Within SCAN, InB3N2As2 (P3m1) (remark: doubtful: it includes the strain energy of another functional's geometry) is found to have an energy of formation of 0.7 eV/atom.
In₂GaAlN₄ (#6) was studied in TPSS, where its mean electron mass equals 0.08 m_e.
Within GGA-PBEsol, InScAl2N4 (P-42m) is found to have a mean electron mass of 0.27 m_e.
Within GGA-PBEsol, Mn₃PtN (#115) ((001) plane strained biaxially by -3.6%) is found to have a lattice constant a of 3.712 Å, a lattice constant c of 3.909 Å, a density of 11.53 g/cm³, a mean distance to the nearest neighbour of 2.027 Å, a shortest distance from N to its first shell of neighbours of 1.861 Å and a longest distance from N to its first shell of neighbours of 1.955 Å.
BaSrCd₄Sb₄ (#10) (in the unit cell of BaCaCd₄Sb₄) was studied in GGA-PBE, where its mean distance to the nearest neighbour equals 3.000 Å and its mean distance from the Sr site to its 6 nearest neighbours equals 3.392 Å.
Pb₂HfTiO₆ (#38) was studied in HSE06, where its calculated smallest direct gap equals 3.564 eV.
Pb2CaTa3O9 (P4/mmm) (-0.5% biaxial strain in the (001) plane) was studied in GGA-PBEsol, where its volume equals 13 Å³/atom.
In the lab, unstrained GeS (Pnma) shows a volume of 20.48 Å³/atom (diffraction). germanium monosulfide (#160) ((0001) plane strained biaxially by -4.5%) was studied in optB86b-vdW, where its volume equals 20 Å³/atom.
Within GGA-PBE, Ca₃ZrTi₂O₉ (#123) is found to have a volume of 13 Å³/atom.
Experimentally, ZnS (F-43m) has a = 5.42 Å (β) and a density of 4.08 g/cm³ (cubic). Within GGA-PBEsol, zinc-blende ZnS is found to have a lattice constant a of 5.354 Å, a density of 4.216 g/cm³, a mean distance to the nearest neighbour of 2.319 Å, a shortest distance from Zn to its first shell of neighbours of 2.319 Å and a longest distance from Zn to its first shell of neighbours of 2.319 Å.
tricobalt tellurate (#146) was studied in PET-OMat-S (machine-learned potential) (remark: not the ground state), where its bulk modulus equals 146 GPa.
HfWN2 (P-6m2) (+4.5% biaxial strain in the (0001) plane) was studied in GGA-PBEsol, where its density of states within about 0.2 eV of the Fermi level equals 0.444 states/eV per atom, its mean Fermi velocity equals 3.862 10⁵ m/s, its energy relative to the unstrained cell equals 63.77 meV/atom and its mean in-plane stress, positive in tension equals 20.79 GPa.
Ba₂TiRuO₆ (#12) was studied in GGA-PBE, where its density of states within about 0.2 eV of the Fermi level equals 0.284 states/eV per atom, its spin polarisation near the Fermi level equals -35.42 % and its largest spin moment on one atom equals 1.314 μB.
SrScFe2O5 (Pmma) was studied in PBE+U, where its lattice constant a equals 7.779 Å, its lattice constant b equals 3.776 Å and its lattice constant c equals 7.821 Å.
BaSnN₃ (#221) was studied in GGA-PBE, where its density of states within about 0.4 eV of the Fermi level equals 1.085 states/eV per atom.
Within r²SCAN, LiPd₂Sn (#225) is found to have an energy of formation of -0.6 eV/atom.
Within MACE-MPA-0 (machine-learned potential), MgCdSn₂O₆ (#31) ((001) plane strained biaxially by +0.75%) is found to have a volume of 12 Å³/atom.
As measured, unstrained Rb2SnCl6 (Fm-3m) has a volume of 28.94 Å³/atom (diffraction). Within GGA-PBEsol, vacancy-ordered double perovskite Rb2SnCl6 (Fm-3m) (+3% uniaxial strain along [110]) is found to have a volume of 29 Å³/atom.
Within GGA-PBEsol, YAlSc₈Ga₂N₁₂ (#12) (remark: doubtful: the gap is so narrow that the bands may be inverted) is found to have a mean electron mass of 0.22 m_e.
Mn4CrO8 (C2/m) was studied in PBE+U, where its lattice constant a equals 10.47 Å, its lattice constant b equals 5.836 Å, its lattice constant c equals 6.196 Å and its β of the conventional cell equals 123.5 °.
YTaPt₂ (#38) was studied in LDA, where its density of states within about 0.2 eV of the Fermi level equals 0.596 states/eV per atom and its mean Fermi velocity equals 3.493 10⁵ m/s.
TaFeSb (#216) (in the unit cell of VFeSb) was studied in GGA-PBE, where its lowest optical phonon at the zone centre (negative if imaginary) equals 205.4 cm⁻¹.
Within HSE06, GeTiO₃ (#221) is found to have a calculated smallest direct gap of 3.178 eV.
In the lab, TiRu (Pm-3m) shows a volume of 14.47 Å³/atom (diffraction). TiRu (#129) was studied in GGA-PBE, where its volume equals 15 Å³/atom.
Within GGA-PBE, MnFeNi6 (P4/mmm) (-2.4% biaxial strain in the (110) plane) is found to have a net moment of 1.3 μB/atom.
Within WC, NbMo (#221) (remark: doubtful: it includes the strain energy of another functional's geometry) is found to have an energy relative to the R-3m structure of -393.9 meV/atom.
Ir₂Pt₂GeSi₃ (#6) was studied in GGA-PBE, where its density of states within about 0.2 eV of the Fermi level equals 0.153 states/eV per atom.
Within GGA-PBEsol, Sr2ZrFeO6 (Fm-3m) (-0.8% uniaxial strain along [110]) is found to have a net moment of 0.2 μB/atom.
Within r²SCAN, SnGeCS (#160) (at p = 16 GPa) is found to have a density of states within about 0.2 eV of the Fermi level of 0.155 states/eV per atom.
Within optB86b-vdW, InGaSeTe (Fmmm) (remark: doubtful: it includes the strain energy of another functional's geometry) is found to have an energy of formation of -0.4 eV/atom.
Sn₄S₂TeSe (#6) was studied in rVV10, where its mean distance from the Sn site to its 3 nearest neighbours equals 2.816 Å.
Within LDA, Fe3CoNi8 (P2/m) (+3% biaxial strain in the (010) plane) is found to have a density of states within about 0.4 eV of the Fermi level of 0.898 states/eV per atom, a spin polarisation near the Fermi level of -48.81 %, a largest spin moment on one atom of 2.731 μB, an energy relative to the unstrained cell of 15.44 meV/atom and a mean in-plane stress, positive in tension of 7.447 GPa.